- In7P4As3 in R3m: r2SCAN volume 27 Å³/atom
- Cu2CdSiSe2Te2 in Fmm2, -2.25% biaxial strain in the (100) plane, other dimensions held: r²SCAN50 calculated band gap 3.6 eV
- Au1 W1 Zr2 in #123: MACE-MPA-0 (machine-learned potential) (remark: without LO-TO splitting) highest zone-center phonon 181 cm-1
- CuAu-I-type MnPd: AM05 magnetic moment 0.0 μB/atom
- Pt2Pd2GeSi3 in Pm: PBEsol calculated band gap 0.0 eV
- Pd2 Y1 Zn1 in #166: PBEsol volume 18 Å³/atom
- Hg1 Ir7 in #225, (111) plane strained biaxially by -1%: PBEsol reflectance at 589 nm 76.27 %, refractive index at 589 nm 2.358, extinction coefficient at 589 nm 5.336, refractive index at 193 nm 1.203, extinction coefficient at 193 nm 1.844
- Mg1 Pb1 Te6 Zn4 in #156: PET-OMat-S+D3(BJ) (machine-learned potential) volume 32 Å³/atom
- Ba1 Co1 Fe1 O8 P2 in #146: r2SCAN volume 12 Å³/atom
- ordered Ti4Mo0.5W0.5Ir3 in #139: MACE-MPA-0 (machine-learned potential) bulk modulus 198 GPa
- LaPt in P63/mmc: HISS elastic constant C13 59.73 GPa, elastic constant C33 133.4 GPa, elastic constant C44 22.06 GPa, Poisson's ratio (Hill average) 0.382, longitudinal speed of sound in a polycrystal 3.367 km/s, transverse speed of sound in a polycrystal 1.471 km/s
- ordered Hg0.75Zn0.25S0.25Te0.75 in #160: MS0 (remark: doubtful: it includes the strain energy of another functional's geometry) formation energy -0.3 eV/atom
- Co1 F6 Y1 in #148: PBEsol formation energy -2.9 eV/atom
- Co1 Cu1 Ir1 W1 in #216, under 6 GPa pressure: r2SCAN magnetic moment 0.3 μB/atom
- Li5 Mn1 Pt6 in #71, FM ordering: optPBE-vdW density of states within about 0.4 eV of the Fermi level 0.466 states/eV per atom, spin polarisation near the Fermi level 21.35 %, largest spin moment on one atom 3.407 μB
- brookite titanium(IV) oxide in #61, -0.75% strain applied along the [100] axis: r2SCAN electron effective mass 1.42 m_e [experiment: unstrained TiO2 (anatase, I41/amd): electron mass = 1 m_e (single crystal)]
- Mg3 Pb1 Se2 Te2 in #42: PET-OMat-S (machine-learned potential) formation energy -0.9 eV/atom
- Co3 Fe3 Pt4 in #156: HSE06 magnetic moment 1.8 μB/atom
- Ba2 Ga4 Hg3 Pd1 in #115: PET-OMat-S (machine-learned potential) formation energy -0.4 eV/atom
- Be1 Li1 P1 in #194: LDA calculated smallest direct gap 1.872 eV
- ordered CdHf0.5Ti0.5O3 in #146, uniaxial [0001] strain of +3%, laterally clamped: PBEsol (remark: doubtful) hole mass (harmonic mean over directions) 1.721 m_e
- Ca1 O6 Se1 Zr1 in #149: r2SCAN elastic constant C33 117.1 GPa, elastic constant C44 42.71 GPa, Poisson's ratio (Hill average) 0.297, longitudinal speed of sound in a polycrystal 6.394 km/s, transverse speed of sound in a polycrystal 3.437 km/s, elastic Debye temperature 486.8 K
- Au5 Nb1 in #65: r²SCAN+SOC density of states within about 0.2 eV of the Fermi level 0.796 states/eV per atom
- O6 Pb3 W1 in #225: LDA volume 15 Å³/atom
- Rh1 Se2 Tl1 in #166: PBEsol elastic Debye temperature 183.7 K
- ordered K2Na0.5Li0.5BP2 in #8, under 2 GPa pressure: r2SCAN hole mass (harmonic mean over directions) 1.095 m_e, median energy of the optical transitions 4.682 eV
- Co4 Cu3 Ni1 in #166, under 7.5 GPa pressure: PBEsol magnetic moment 0.8 μB/atom
- Sb1 Ti3 in #223: WC density of states within about 0.2 eV of the Fermi level 1.695 states/eV per atom
- cubic perovskite PbVO3: WC (remark: doubtful: the k-mesh, or the interpolation on it, may be too coarse) spin polarisation near the Fermi level 18.60 %, largest spin moment on one atom 0.329 μB
- Ba2 O6 Ta1 Ti1 in #225, under 1.5 GPa pressure: PBEsol volume 13 Å³/atom
- NbWMo2Rh2 in Imm2: PBEsol formation energy 0.0 eV/atom
- antifluorite dimagnesium silicide: HSE06 volume 21 Å³/atom [experiment: volume = 21.22 Å³/atom (diffraction)]